DFT results

Calculations on tetragonal barium tungsten oxide with r2SCAN+D4 yield a total (electronic + ionic) dielectric constant of 9. In experiments on it, the static permittivity is 8.2 (ceramic, microwave frequency, sintered).
With B3LYP, we obtain for lithium magnesium orthophosphate (#62) a total (electronic + ionic) dielectric constant of 8. As measured, it has a static permittivity of 6.4 (ceramic, microwave, sintered at 950 C for 2 h).
Calculations on bismuth zinc oxyborate (#32) with r2SCAN0 yield a total (electronic + ionic) dielectric constant of 19. Experiment gives it a static permittivity of 18.5 (orthorhombic, single crystal, 298 K, component eps22, constant stress).
With B3LYP, we obtain for TbFeO3 (Pnma) a total (electronic + ionic) dielectric constant of 31. Experiment gives it a static permittivity of 22.6 (orthorhombic perovskite, single crystal, along b, 300 K, infrared reflectivity fit).
With revPBE, we obtain for CdCl2-type nickelous chloride (remark: it relaxed far from the starting structure) a total (electronic + ionic) dielectric constant of 5.
With BLYP, we obtain for NaCl-type strontium monoxide a total (electronic + ionic) dielectric constant of 21. In the lab, it shows a static permittivity of 13.3 (cubic).
Calculations on wolframite-type MgMoO4 (P2/c) with r2SCAN0 yield a total (electronic + ionic) dielectric constant of 14. Measurements on MgMoO4 (C2/m) find a static permittivity of 7.07 (ceramic, microwave frequency).
With r2SCAN0, we obtain for Ca2InNbO6 (P21/c) a total (electronic + ionic) dielectric constant of 25. Measurements on Ca(In0.5Nb0.5)O3 (alloy, perovskite) find a static permittivity of 30 (ceramic, microwave frequency).
Calculations on 3R-copper aluminum dioxide with DFT-r2SCAN yield a total (electronic + ionic) dielectric constant of 9. Experiment gives it a static permittivity of 5.5 (single crystal, along c, polarized infrared reflectance).
Calculations on xenotime terbium(III) phosphate with B3LYP yield a total (electronic + ionic) dielectric constant of 9. Experiment gives TbPO4 (I41/amd) a static permittivity of 8.5 (ceramic, microwave frequency).
Calculations on monazite samarium(III) phosphate with r2SCAN+D4 yield a total (electronic + ionic) dielectric constant of 11. Measurements on it find a static permittivity of 11.1 (ceramic, at microwave frequency).
Calculations on rock-salt strontium monoselenide (#225) with BLYP yield a total (electronic + ionic) dielectric constant of 13. Measurements on it find a static permittivity of 8.5.
Calculations on MgBa₃Sb₂O₉ (#194) with revPBE yield a total (electronic + ionic) dielectric constant of 26. Experiment gives MgBa3Sb2O9 (P63/mmc) a static permittivity of 21.5 (ceramic, at 5.1 GHz).
With B3LYP, we obtain for rock-salt caesium fluoride (#225) a total (electronic + ionic) dielectric constant of 10. Experimentally, CsF (Fm-3m) has a static permittivity of 8.08 (NaCl structure, 300 K, 500 Hz to 20 MHz).
Calculations on barium titanium germanate (#35) with DFT-r2SCAN yield a total (electronic + ionic) dielectric constant of 21.
With RPBE, we obtain for cristobalite-like boron orthophosphate a total (electronic + ionic) dielectric constant of 5.
With DFT-PBE, we obtain for CuBaB₂O₅ (#5) a total (electronic + ionic) dielectric constant of 10. Experiment gives CuBaB2O5 (C2) a static permittivity of 7.3 (ceramic, microwave frequency).
With PBE+D3, we obtain for Ti₄CdCu₃O₁₂ (#204) a total (electronic + ionic) dielectric constant of 248.
Calculations on 2H-molybdenum(IV) selenide with HSE06+D3 yield a total (electronic + ionic) dielectric constant of 14. In experiments on MoSe2 (P63/mmc), the static permittivity is 17.8 (2H, in the basal plane, infrared reflectivity).
Calculations on magnesium gallium sulfide (#15) with PBE+D3 yield a total (electronic + ionic) dielectric constant of 10.
With DFT-PBEsol, we obtain for inverse perovskite barium lithium fluoride a total (electronic + ionic) dielectric constant of 16. Measurements on it find a static permittivity of 11.71 (cubic).
Calculations on h-yttrium indate with DFT-HSE06 yield a total (electronic + ionic) dielectric constant of 13. Experimentally, it has a static permittivity of 10 (295 K, impedance spectroscopy).
With r2SCAN+D4, we obtain for BaTe₄O₉ (#15) a total (electronic + ionic) dielectric constant of 18. Experiment gives BaTe4O9 (phase not stated) a static permittivity of 17.5 (ceramic, microwave frequency (GHz)).
Calculations on spinel cadmium dichromium tetraoxide with r2SCAN+rVV10, with HSE06's ε∞ yield a total (electronic + ionic) dielectric constant of 10.